| crystal | space group | system | functional | remark | WF [eV] | measured |
|---|---|---|---|---|---|---|
| (0001) rhombohedral bismuth surface | R-3m, no. 166 | 11.6 Å film | PBEsol+SOC | - | 3.97 | Bi (R-3m): work function 4.25 eV (photoelectric) |
| (11-20) B8 aluminum arsenide surface | - | 3.7 Å film | DFT (PBE) | doubtful | 5.64 | - |
| (111) 3C-silver surface | - | 12.0 Å film | DFT (PBE) | - | 4.49 | work function 4.6 eV (fcc, (111) face, 300 K, UPS secondary electron cutoff) |
| (010) orthorhombic V1 W1 surface | Cmmm, no. 65 | 8.8 Å film | DFT-LDA | - | 5.04 | - |
| (0001) hexagonal vanadium digermanide surface | P6222, no. 180 | 4.4 Å film | DFT-LDA | - | 4.57 | - |
| MoPI | P63mc | sheet, 4 layers | PBE+D3(BJ) | doubtful | 5.19 | - |
| MoReS4 | C2/m | sheet, 1 layer | PBE+D3(BJ) | - | 4.47 | - |
| TaWSe4 | C2/m | sheet, 3 layers | r2SCAN+rVV10 | - | 5.54 | - |
| 1T-TiSe2 | P-3m1 | sheet, 2 layers | DFT (PBE) | - | 5.33 | - |
| ordered W0.5Mo0.5Si2 | - | (010) surface slab, about 8 Å thick ({001} on the underlying tetragonal axes), with Al for the outermost Si | PW91 | - | 3.29 | - |
| La2Al2I | P63/mmc | (11-20) surface, 6.5 Å film | r2SCAN+SOC | - | 3.32 | - |
| (11-20) NiAs-type chromium antimonide surface | P63/mmc, no. 194 | 7.9 Å film | DFT (PBEsol) | - | 4.52 | - |